Simulation summary

* Au2CuIn [P3m1]: GGA-PBEsol cell volume per atom 17.3 Å3/atom
* ZrTiO4 [P2/c]: rigid-ion Morse (force field) cell volume per atom 12.8 Å3/atom
* CuPt-ordered Ga0.5Al0.5As [R3m, No. 160], +1.5% uniaxial strain along [0001]: GGA-PBE cell volume per atom 24.0 Å3/atom
* B2 YZn [Pm-3m, No. 221], -1% biaxial strain in the (111) plane: GGA-PBE cell volume per atom 22.7 Å3/atom; vs measured: unstrained YZn (Pm-3m): volume = 22.90 Å³/atom (diffraction)
* intermetallic Fe2CoPt2 [I4mm, No. 107]: PET-OMat-S (machine-learned potential) cell volume per atom 13.3 Å3/atom
* MnCo6Pt [P4/mmm], -1% uniaxial strain along [110]: PET-OMat-S (machine-learned potential) cell volume per atom 11.6 Å3/atom
* W2N [P-3m1]: GGA-PBEsol cell volume per atom 12.0 Å3/atom
* hexagonal LuMnO3 [P63cm, No. 185]: PBE+U cell volume per atom 12.2 Å3/atom; vs measured: volume = 11.98 Å³/atom (diffraction)
* ordered Mg0.25Cd0.125Zn0.625Se [R3m, No. 160]: CHGNet 0.3.0 (machine-learned potential) cell volume per atom 25.2 Å3/atom
* TlNa2AgO2 (thallium sodium silver oxide) [I4mm, No. 107]: r²SCAN+D4 cell volume per atom 17.2 Å3/atom
* IrPd2NiGe2 (iridium palladium nickel germanide) [P-4m2, No. 115], +1.2% uniaxial strain along [100]: GGA-PBE cell volume per atom 15.1 Å3/atom
* intermetallic LiMgAgSn [F-43m, No. 216]: optB88-vdW cell volume per atom 19.3 Å3/atom
* CsCl-type LaHg [Pm-3m, No. 221]: AM05 cell volume per atom 28.1 Å3/atom; vs measured: volume = 28.85 Å³/atom (diffraction)
* Co [Im-3m, No. 229]: LDA cell volume per atom 10.2 Å3/atom; vs measured: Co (Fm-3m): volume = 11.13 Å³/atom (291 K, diffraction)
* Pb2Si (lead silicide) [Imm2, No. 44], -1.5% uniaxial strain along [100]: r²SCAN cell volume per atom 33.4 Å3/atom
* GaAlSe3 [R3c]: MACE-MPA-0 (machine-learned potential) cell volume per atom 21.6 Å3/atom
* La2YTaO7 (lanthanum yttrium tantalum oxide) [Cmmm, No. 65], at 5 GPa: PET-OMat-S (machine-learned potential) cell volume per atom 14.4 Å3/atom
* LiCoF4 [P21/c], -2% uniaxial strain along [100]: MACE-MPA-0 (machine-learned potential) (remark: not the ground state) cell volume per atom 11.5 Å3/atom; vs measured: unstrained LiCoF4 (P21/c): volume = 10.65 Å³/atom (diffraction)
* CrMoO6 (chromium molybdenum oxide) [P4mm, No. 99]: LDA (remark: doubtful: it relaxed to a cell whose proportions differ from the given one's by over 8%) cell volume per atom 12.8 Å3/atom
* IrNiSi [F-43m]: GGA-PBE cell volume per atom 14.3 Å3/atom
* Na2TiCrO6 [P4/mmm]: r²SCAN cell volume per atom 10.7 Å3/atom
* ordered AlP0.5As0.5 [R3m, No. 160], -3% uniaxial strain along [0001]: PET-OMAD-S (machine-learned potential) cell volume per atom 21.3 Å3/atom
* ordered Mg0.75Hg0.25S0.25Te0.75 [P3m1, No. 156]: GGA-PBEsol cell volume per atom 30.8 Å3/atom
* Ag3Au3Sb2 (silver gold antimonide) [R3m, No. 160], at 4 GPa: PET-OMat-S (machine-learned potential) cell volume per atom 19.2 Å3/atom